Calculated properties

Within GGA-PBEsol, Cr4NbTi [No. 216] is found to have a volume of 13 Å³ per atom.
Pt2Zr2Sr [No. 139] was studied in vdW-DF-C09, where its density of states within about 0.2 eV of the Fermi level equals 0.538 states/eV per atom.
Cu2O [No. 224] (+3% biaxial strain in (110), no Poisson relaxation) was studied in r²SCAN, where its energy relative to the unstrained cell equals 17.39 meV/atom and its mean in-plane stress, positive in tension equals 6.838 GPa.
Within HSE, Zn2BeTe3 [No. 156] is found to have a calculated band gap of 2.7 eV.
Within WC, BaMgPH [P63mc] is found to have a calculated band gap of 1.2 eV.
Within rVV10, MoGeO2 [C2/m] (remark: doubtful) is found to have a density of states within about 0.4 eV of the Fermi level of 0.415 states/eV per atom.
Within BEEF-vdW, Mg4NiZn3 [P4/mmm] is found to have a calculated band gap of 0.0 eV.
Within vdW-DF-C09, Ru3Ti5 [No. 123] is found to have a volume of 15 Å³ per atom.
CrFeCoPb [F-43m] was studied in r²SCAN, where its density of states within about 0.2 eV of the Fermi level equals 1.273 states/eV per atom, its mean Fermi velocity equals 1.748 10⁵ m/s, its spin polarisation near the Fermi level equals -37.49 % and its largest spin moment on one atom equals 2.255 μB.
Within r²SCAN, gamma-TeO2 [No. 19] ([100] axis strained by -3.6%, remaining dimensions unchanged) is found to have a calculated smallest direct gap of 3.665 eV. Experiment gives unstrained TeO2 (alpha-TeO2 (paratellurite), P41212) a smallest direct gap of 3.79 eV (powder, diffuse reflectance spectroscopy).
SnAlMn [No. 62] (biaxially strained by +0.8% in the (001) plane) was studied in PET-OMat-S (machine-learned potential), where its volume equals 16 Å³ per atom.
corundum V2O3 [R-3c] (+2% biaxial strain in the (11-20) plane) was studied in GGA-PBEsol (remark: without LO-TO splitting), where its highest zone-center phonon frequency equals 603 cm⁻¹.
Within PET-OMAD-S+D3(BJ) (machine-learned potential), Zn5Se4Te [No. 119] (biaxially strained by -1% in the (100) plane) is found to have a lowest optical phonon at the zone centre (negative if imaginary) of 41.46 cm⁻¹.
Within GGA-PBEsol, AgCsSiF6 [No. 149] (remark: without LO-TO splitting) is found to have a highest zone-center phonon frequency of 688 cm⁻¹.
Within r²SCAN, ferroelectric orthorhombic HfO2 is found to have a calculated band gap of 4.9 eV. Measurements on HfO2 (monoclinic, P21/c) find a band gap of 5.7 eV.
Within SCAN+rVV10, CaSrC2O6 [No. 148] is found to have a formation energy of -2.5 eV per atom.
Al3Pt2Nb [No. 123] was studied in HSE (remark: doubtful: it includes the strain energy of another functional's geometry), where its formation energy equals -0.9 eV per atom.
La4Cu3Ge [Pmm2] (+2.4% biaxial strain in the (001) plane) was studied in r²SCAN, where its density of states within about 0.2 eV of the Fermi level equals 0.987 states/eV per atom.
Heusler GaCo2Fe was studied in HISS, where its calculated band gap equals 0.0 eV. As measured, it has a band gap of 0 eV (metallic, no gap).
AlGaO3 [No. 160] (at p = 2 GPa) was studied in HSE06+D3(BJ), where its calculated band gap equals 4.4 eV. Measurements on AlGaO3 (alloy, R-3c) find a band gap of 6.45 eV (film, XPS energy-loss onset).
Within r2SCANh, Sc2TeSe3 [No. 1] is found to have a calculated band gap of 0.8 eV.
InGa2AlSb4 [Amm2] (-1% biaxial strain in the (100) plane) was studied in HSE, where its calculated band gap equals 0.8 eV.
Within rVV10, HfTeSe [No. 12] (at p = 6 GPa) is found to have a lowest optical phonon at the zone centre (negative if imaginary) of 62.38 cm⁻¹.
Within HSE, delafossite InAgO2 [No. 166] is found to have a calculated band gap of 1.6 eV. Experiment gives InAgO2 (R-3m) a band gap of 2.05 eV (3-layer polytype, powder, diffuse reflectance).